Simulation summary

formula; space group; case; method; result; measured
beta-GaSe; P63/mmc; -; HSE06@PBE; calculated direct band gap 1.558 eV; smallest direct gap = 1.97 eV (powder, diffuse reflectance)
InGa2As3; I-4m2; +1.6% biaxial strain in the (001) plane; PBEsol; calculated electronic band gap 0.00 eV; -
Gd2Co7-type La2Ni7; -; -1% equibiaxial strain in (0001); PBEsol; "a-axis lattice constant 4.902 Å; c-axis length 36.66 Å; volumetric mass density 8.995 g/cm^3; mean NN distance 2.526 Å; d_min(Ni–first shell) 2.426 Å; longest Ni bond length in the first coordination shell 2.816 Å"; unstrained La2Ni7 (Ce2Ni7 type, P63/mmc): density = 8.345 g/cm³ (single crystal, 293 K, X-ray density, single-crystal X-ray diffraction)
ordered Si0.5Ge0.5; R-3m, rhombohedral; +1% [0001] uniaxial strain; Tersoff (force field); V/N 21.4 A^3/atom; -